First-principles data

CsCl-type LaCd (Pm-3m), at 2 GPa by PBEsol => volume 27.7 Å³ per atom; vs experiment: LaCd (Pm-3m) at ambient pressure: volume 29.66 Å³/atom (diffraction)
GaCaC (P4/nmm, No. 129) by LDA => density of states within about 0.2 eV of the Fermi level 0.783 states/eV per atom
rhombohedral potassium niobate (R3m, No. 160), P = 2 GPa by PBEsol => volume 12.7 Å³ per atom; vs experiment: KNbO3 (P4mm) at ambient pressure: volume 12.98 Å³/atom (diffraction)
rock-salt rubidium fluoride (Fm-3m, No. 225) by WC => theoretical band gap 5.74 eV; vs experiment: band gap 10.3 eV (rock salt, mostly low-temperature values)
PtRu$_{2}$ (P-3m1, No. 164) by r2SCAN => theoretical band gap 0.00 eV
Heusler InCu$_{2}$Ti (Fm-3m, No. 225) by PET-OMAD-S (machine-learned potential) => bulk modulus 125 GPa
ordered Mg$_{0.5}$Zn$_{0.5}$O (P4/mmm, No. 123), (001)-plane biaxial strain: +2.4%, cell clamped out of plane by PBEsol => hole mass (harmonic mean over directions) 0.752 m_e, energy relative to the unstrained cell 10.90 meV/atom, mean in-plane stress, positive in tension 8.309 GPa
HfSiC$_{2}$ (P3m1, No. 156), [1-100] axis strained uniaxially by +3% by PBEsol => lattice constant a 3.435 Å, lattice constant c 5.243 Å, density 7.269 g/cm³, mean distance to the nearest neighbour 1.947 Å, shortest distance from C to its first shell of neighbours 1.850 Å, longest distance from C to its first shell of neighbours 2.227 Å